Experiment gives LuAsO4 (I41/amd) at ambient pressure a highest zone-centre phonon of 905 cm⁻¹ (polarised Raman). We ran PBEsol on xenotime-type lutetium orthoarsenate (pressurized to 6 GPa) (remark: without LO-TO splitting) and found that its top zone-centre optical mode is 902 1/cm.
We ran r2SCAN+D3(BJ) on NS2O (P-1, #2) (remark: without LO-TO splitting) and found that its top zone-centre optical mode is 1198 1/cm.
We ran HSE06 on Ti2S3 (Immm) and found that its volume per atom is 17.0 Å^3/atom.
When BaCu2O2 (I4_1/amd, #141) is calculated with r2SCAN (remark: without LO-TO splitting), the top zone-centre optical mode is 612 1/cm.
We ran r2SCANh+SOC on BaCaSe2O6 (R-3) and found that its computed direct gap E_g,dir is 5.775 eV.
We ran AM05 on Rb4IBr3F4 (Amm2, #38) and found that its electron effective mass is 1.08 m₀.
When GeSi5N8 (F-43m) (-1.6% uniaxial strain along [111]) is calculated with PET-OMat-S (machine-learned potential), the volume per atom is 8.6 Å^3/atom.
When V9Ti2Re (Cmmm) (+1% biaxial strain in the (010) plane) is calculated with PET-OMat-S (machine-learned potential) (remark: without LO-TO splitting), the top zone-centre optical mode is 262 1/cm.
When YMoO3 (Pnma) (-1.2% uniaxial strain along [001]) is calculated with PBEsol (remark: not the ground state), the density of states N(E) averaged over approximately E_F ± 0.4 eV is 0.497 states/eV per atom, the spin polarization near the Fermi level is 25.54 % and the largest local spin magnetic moment μ_spin is 0.447 Bohr magnetons.
We ran r2SCAN on ZrCrAu8 (P4/m, #83) and found that its lowest zone-center optical phonon frequency (negative if imaginary) is 53.51 1/cm.
We ran HSE06 on CaCdBr2 (R-3m, #166) (remark: without LO-TO splitting) and found that its top zone-centre optical mode is 237 1/cm.
We ran r2SCAN on Cd3ZnSTe3 (P3m1, #156) (remark: without LO-TO splitting) and found that its top zone-centre optical mode is 270 1/cm.